SCAN gives Hf4Pt3NiGe4 (R3m) (on the lattice of Ti4Pt3NiGe4) a me* of 1.18 m_e. PET-MAD-S 1.6 (machine-learned potential) predicts that TaVN2 (P-6m2) ((10-10)-plane biaxial strain: +2.4%) has an atomic volume of 10.1 Å³ per atom. PET-MAD-S 1.6+D3(BJ) (machine-learned potential) predicts that Rb2SrSnIBr5 (Pmmm) has an atomic volume of 41.5 Å³ per atom. MACE-MPA-0 (machine-learned potential) gives CaCu2O4 (I41/a) ((001)-plane biaxial strain: -4.5%) an atomic volume of 10.7 Å³ per atom. LAK gives orthorhombic LiMnO2 ((010)-plane biaxial strain: +0.5%) a maximum local spin moment of 3.620 Bohr magnetons. In the lab, LiMnO2 (Pmmn) shows an ordered moment of 3.69 μB (for Mn, at 11 K, by neutron diffraction, on a powder). PBE gives Ga2AlInSb4 (Pmm2) (+1.5% [010] uniaxial strain) a uniaxial normal stress (compression negative) of 0.964 GPa. PBEsol gives delta-WN (P-6m2) an atomic volume of 10.1 Å³ per atom. Experiment gives it a volume of 10.23 Å³/atom (diffraction). PBEsol predicts that Cd6S5Se (P3m1) (+1.6% biaxial strain in the (10-10) plane, other dimensions held) has a mean nearest-neighbour (NN) spacing of 2.554 Å, a shortest center-to-vertex distance in the S coordination polyhedron of 2.546 Å and a longest S bond length in the first coordination shell of 2.554 Å. PBE gives alpha-cristobalite SiO2 (P41212) an energy relative to the P3221 phase of -7.69 meV atom⁻¹. LDA predicts that Ti4AlSi3 (Pm) has a N(E) within ~0.2 eV of EF of 0.528 states/eV per atom. GW (G0W0 from LDA) predicts that Cd2STe (P-4m2) has a computed Eg^dir of 1.158 eV. MACE-MPA-0 (machine-learned potential) gives TaNbMo2Al12 (Pmmm) an E_f of -0.36 eV atom⁻¹. PBEsol predicts that LiAg7O4 (C2/m) has a lattice constant a of 6.384 Å, a lattice parameter b of 6.795 Å, a cell parameter along the c axis of 9.134 Å, a D_calc of 6.925 g/cm^3, a mean nearest-neighbour (NN) spacing of 1.973 Å and a β angle of the conventional unit cell of 90.82 degrees. SevenNet-0+D3(BJ) (machine-learned potential) gives W2SeTe3 (P-3m1) (at 2 GPa) an atomic volume of 22.6 Å³ per atom. revPBE+SOC gives a nanosheet of WMoS4 (uniaxial ΔL/L0 = -1.5% along the in-plane direction orthogonal to a shortest lattice vector) an electron affinity of 4.01 eV. r2SCAN predicts that HfNbCrN3 (P3m1) has a N(E) within ~0.2 eV of EF of 0.289 states/eV per atom, a spin polarization near the Fermi level of -8.76 % and a maximum local spin moment of 2.522 Bohr magnetons.